First-principles data

BEEF-vdW predicts that NbIrCuAl (P4/nmm) has a volume of 15 Å³/atom. DFT-r2SCAN gives Cd$_{3}$Be$_{2}$Se$_{5}$ (Imm2) a volume of 24 Å³/atom. DFT-r2SCAN gives Hg$_{3}$Cu$_{7}$ (C2/m) a volume of 14 Å³/atom. MACE-MPA-0 (machine-learned potential) predicts that Ga$_{6}$IrTeSe (P-62m) has a volume of 20 Å³/atom. DFT-r2SCAN gives La$_{3}$Ag$_{2}$NiSn$_{3}$ (P-62m) a volume of 25 Å³/atom. SOGGA11 predicts that Ag$_{8}$Ge (I4/mmm) has a volume of 18 Å³/atom. DFT-PBEsol predicts that BaCaBi (P4/nmm) has a volume of 38 Å³/atom. PET-OMat-S (machine-learned potential) gives GeSi5 (P-3m1) a volume of 21 Å³/atom. Experimentally, Mn2P (P-62m) has a volume of 12.26 Å³/atom (diffraction). MACE-MPA-0 (machine-learned potential) gives Mn$_{2}$P (I4/mcm) a volume of 11 Å³/atom. DFT-PBEsol gives Mn$_{4}$SnSe$_{8}$ (R-3m) (non-spin-polarized) a volume of 21 Å³/atom. r2SCAN+rVV10 predicts that Pd$_{2}$S$_{3}$ (R-3m) has a volume of 17 Å³/atom. Experiment gives unstrained Ti3Al (P63/mmc) a volume of 16.72 Å³/atom (300 K, diffraction). HISS predicts that D019 Ti$_{3}$Al ((10-10)-plane biaxial strain: -1.2%) has a volume of 16 Å³/atom. DFT-PBEsol gives TlScO2 (Ima2) a volume of 18 Å³/atom. optPBE-vdW predicts that SnGeO4 (Cm) has a volume of 13 Å³/atom. DFT-r2SCAN gives TaTi$_{2}$ (Fd-3m) a volume of 17 Å³/atom. DFT-r2SCAN gives ordered In$_{0.25}$Ga$_{0.75}$As$_{0.25}$Sb$_{0.75}$ (Amm2) a volume of 29 Å³/atom. As measured, ZnSiO3 (C2/c) has a volume of 11.05 Å³/atom (diffraction). rigid-ion Morse (force field) gives ZnSiO$_{3}$ (Pnma) a volume of 9 Å³/atom. DFT-PBEsol gives SnC (P2$_{1}$/m) (pressure: 2.5 GPa) a volume of 15 Å³/atom. rev-vdW-DF2 predicts that WMoS2Te2 (R3m) has a volume of 22 Å³/atom. HSE06+D3 gives BiNS$_{2}$F$_{6}$ (Cmmm) a volume of 18 Å³/atom. Stillinger-Weber (force field) predicts that ordered Cd$_{0.75}$Hg$_{0.25}$S$_{0.5}$Te$_{0.5}$ (R3m) has a volume of 29 Å³/atom. DFT-r2SCAN gives Ti$_{6}$PdIn (Pm-3) (pressure: 1.5 GPa) a volume of 17 Å³/atom. DFT-HSE06 predicts that Ta2Si (I4/mcm) (+1.6% uniaxial strain along [100]) has a volume of 16 Å³/atom. DFT (LDA) gives Cs$_{2}$MoF$_{6}$ (P-3m1) a volume of 17 Å³/atom.